Within PET-OMAD-S (machine-learned potential), ordered Mg0.25Hg0.75Se0.25Te0.75 (space group R3m, no. 160) (remark: without LO-TO splitting) is found to have an ω_max(Γ) of 254 1/cm.
Experiment gives BaAl2O4 (P63) an optical gap of 6.5 eV (roughly, at 10 K, by ultraviolet excitation spectroscopy, on a powder). Within hybrid DFT (HSE06), a neutral vacant Al site in BaAl2O4 (barium aluminate) (space group Ama2, no. 40) (periodic cell with 42 atoms) is found to have a calculated maximum gap around the Fermi energy of 2.930 eV, a calculated HOMO-LUMO gap of 1.499 eV, a total spin magnetic moment of the cell of 3 Bohr magnetons and a max. atomic spin moment ms of 0.707 Bohr magnetons.
P substituting for O in trigonal silver fulminate (AgNCO) (space group R-3) (1 in 6) was studied in DFT (r2SCAN), where its lattice parameter a equals 15.66 Å, its unit cell dimension c equals 5.662 Å, its ⟨dNN⟩ at the dopant site equals 1.649 Å and its volume change per atom equals 2.352 %.
A Cd-on-Ga substitution (site 1 of 2) in Al1 Ga2 In3 N6 (space group R3, no. 146) (1 of 4 replaced) was studied in DFT (r2SCAN) (remark: doubtful: the moment doesn't fit the electron count, so bands are partly filled on this k-mesh), where its calculated maximum gap around the Fermi energy equals 0.893 eV and its calculated HOMO-LUMO gap equals 0.000 eV.
A neutral native Se interstitial in Al1 Se8 V4 (space group F-43m, no. 216) (vs. pure elements, 26 atoms/cell) was studied in hybrid DFT (HSE06) (remark: doubtful: it includes the strain energy of another functional's geometry), where its formation energy E_f equals 1.10 eV.
Within DFT (r2SCAN), In2 Zn1 Zr3 (space group P4/mmm, no. 123) is found to have a lattice parameter a of 3.120 Å, a unit cell dimension c of 12.76 Å, a D_calc of 7.605 g/cm3, a mean nearest-neighbor separation of 3.008 Å and a closest atom–atom distance of 2.896 Å.
Mg1 Ru4 Ti5 Zr2 (space group Imma, no. 74) (distant pair) was studied in hybrid DFT (HSE06) (remark: doubtful: it includes the strain energy of another functional's geometry), where its pair binding energy (negative = bound) equals 0.168 eV.
As measured, bulk HfO2 (monoclinic, P21/c) has a smallest direct gap of 5.61 eV (powder, 300 K, diffuse reflectance). Within HISS+SOC, a (0 1 0)-oriented cotunnite hafnium oxide surface (4.9 Å slab) is found to have a calculated Eg (direct) of 7.170 eV.
a (1 0 0)-oriented Cu2 La1 P2 surface (space group P4/nmm, no. 129) (4.2 Å slab) was studied in hybrid DFT (HSE06), where its calculated band gap Eg equals 0.00 eV.
a (0 1 0)-oriented As1 Sc3 Te2 surface (space group C2/c, no. 15) (12.0 Å slab) was studied in DFT-PBEsol, where its electron work function equals 3.55 eV.
Within vdW-DF2, Co1 Fe6 Mn2 (space group R-3, no. 148) is found to have a magnetic moment of 1.92 μB/atom.
Within DFT (r2SCAN), a neutral H interstitial in K5PtAuO2 (space group P4/mmm) (36-atom cell) is found to have a maximum change in position of a host atom of 0.253 Å.